Computed values

Calculations on Mg2Ir5SiB2 (P4/mbm) with r²SCAN yield a bulk modulus K of 259 GPa.
Calculations on Mg2GeO4 (Fd-3m) with r2SCAN+rVV10 yield a bulk modulus K of 181 GPa. As measured, it has a bulk modulus of 179 GPa (spinel, single crystal, 298 K, adiabatic).
With r2SCAN+rVV10, we obtain for KSc3Se4 (P6_3/mmc) a bulk modulus K of 62 GPa.
Calculations on ScTiSb (P4/nmm) with r2SCAN+rVV10 yield a bulk modulus K of 98 GPa.
With LDA, we obtain for Ti6Ge5 (Ibam) a bulk modulus K of 151 GPa.
With r²SCAN, we obtain for strontium pyrotantalate (Fd-3m) a bulk modulus K of 168 GPa.
With r²SCAN, we obtain for Ag2ZnSiSe3S (Cm) a bulk modulus K of 60 GPa.
With r2SCAN+rVV10, we obtain for LiSiF5 (C2/c) a bulk modulus K of 27 GPa.
With r²SCAN, we obtain for La3ScO6 (Ia-3) (no spin) a bulk modulus K of 124 GPa.
With PBEsol, we obtain for Mn16Rh15GaSi16 (Cm) a bulk modulus K of 167 GPa.
Calculations on CeNiB4 (I4/mmm) with r2SCAN+rVV10 yield a bulk modulus K of 202 GPa.
With r²SCAN, we obtain for Tm6CoBi2 (P-62m) a bulk modulus K of 65 GPa.
Calculations on TiTeSe (P3m1) with r2SCAN+D4 yield a bulk modulus K of 30 GPa.
Calculations on ScTiNi2Sn2 (R3m) with r²SCAN yield a bulk modulus K of 118 GPa.
With r²SCAN, we obtain for YPt5 (P6/mmm) a bulk modulus K of 207 GPa.
Calculations on Ca4ZrN4 (P-1) with r2SCAN+rVV10 yield a bulk modulus K of 95 GPa.
Calculations on rucklidgeite (PbBi2Te4) (R-3m) with r2SCAN+rVV10 yield a bulk modulus K of 33 GPa. Measurements on it find a bulk modulus of 41.5 GPa (powder, synchrotron X-ray diffraction in a diamond anvil cell).
Calculations on NdGaSb2 (I-42d) with r²SCAN yield a bulk modulus K of 65 GPa.
Calculations on Cs4Ca3F10 (I4/mmm) with r²SCAN yield a bulk modulus K of 46 GPa.
Calculations on rock-salt neodymium monoantimonide with r2SCAN+rVV10 yield a bulk modulus K of 62 GPa.
With r²SCAN, we obtain for dicalcium stannate (Pbca) a bulk modulus K of 132 GPa. In experiments on Ca2SnO4 (orthorhombic Pb2PtO4-type, Pbam), the bulk modulus is 125 GPa (300 K, high-pressure synchrotron powder XRD).
With r2SCAN+rVV10, we obtain for GdSbI6 (R3) a bulk modulus K of 12 GPa.
With r²SCAN, we obtain for famatinite-type Cu3SbSe4 a bulk modulus K of 65 GPa.
With r2SCAN+U, we obtain for CsCrF4 (P-62m) a bulk modulus K of 36 GPa.